First-principles data

1. B2 MgTb: r²SCAN volume 27.5 A^3/atom; vs experiment: volume = 26.96 Å³/atom (diffraction)
2. wurtz-stannite MgCu<sub>2</sub>SiSe<sub>4</sub>: r²SCAN volume 21.9 A^3/atom; vs experiment: volume = 21.98 Å³/atom (293 K, diffraction)